First-principles data

* CaScHf2N4 in Imma, (110) surface plane, d_slab = 4.6 Å: r2SCAN meta-GGA specific surface energy 1.3 J m⁻²
* Al3AsSb2 in I-4m2, neutral antimony-on-aluminum antisite (Sb_Al) (next to 2 As and 2 Sb), 54-atom cell, chemical potentials of the pure elements: DFT (PBEsol) formation enthalpy 1.7 eV
* Sc3Ga2N5 in Immm, (010) surface plane, d_slab = 8.9 Å: r2SCAN meta-GGA E_vac − E_CBM 2.9 eV
* TaWSe4 in P-6m2: DFT-LDA mean density of states in a window of roughly ±0.4 eV centred on EF 0.379 states/eV per atom
* NiAsS in Pca21, (100) surface, 11.2 Å film: HSE12s WF 5.4 eV
* CoCuAl in F-43m, copper-site zinc (Zn_Cu), substituted fraction x = 1/8: rMS-RPBEl (remark: doubtful) total spin magnetic moment of the cell 10.58 Bohr magnetons
* Lu2O3 in R-3c: HSE06 hybrid DFT volume per atom 14 Å3/atom [lab value: Lu2O3 (I213): volume = 14.02 Å³/atom (diffraction)]
* BaLa2SnO6 in P2_1/c, tin-site lead (Pb_Sn), substituted fraction x = 1/4: DFT (PBEsol) energy of substitution 2.6 eV
* D022 VPt3 in I4/mmm, Cd substituting for V, 1 in 8: r2SCAN meta-GGA (remark: doubtful) energy of substitution 1.4 eV
* CdCN2 in R-3m, cadmium-site gold (Au_Cd), substituted fraction x = 1/8: HSE06 hybrid DFT calculated energy separation between the highest filled and lowest empty states 1.162 eV, total spin magnetic moment of the cell 1 Bohr magnetons, maximum site-projected spin moment 0.465 Bohr magnetons
* TlMnSbI6 in P312: HISS calculated Eg 2.9 eV
* MoNi8 in I4/mmm: HSE06 hybrid DFT mean density of states in a window of roughly ±0.4 eV centred on EF 0.696 states/eV per atom
* Ti3Ta2NbRu6 in I4mm, neutral ruthenium-on-titanium antisite (Ru_Ti) (site 3 of 3), 24-atom cell, chemical potentials of the pure elements: r2SCAN meta-GGA formation enthalpy 1.7 eV
* Cu3Au-type Pt3Sn, (111) surface plane, d_slab = 11.6 Å: mTASK mean density of states in a window of roughly ±0.2 eV centred on EF 0.678 states/eV per atom
* AlB3N4 in R3m, (11-20) surface plane, d_slab = 4.0 Å: HSE06 hybrid DFT calculated minimum direct band gap 2.165 eV
* CdSiP2 in I-42d, cadmium-site manganese (Mn_Cd), substituted fraction x = 1/10: r2SCAN meta-GGA total spin magnetic moment of the cell 5 Bohr magnetons, maximum site-projected spin moment 4.265 Bohr magnetons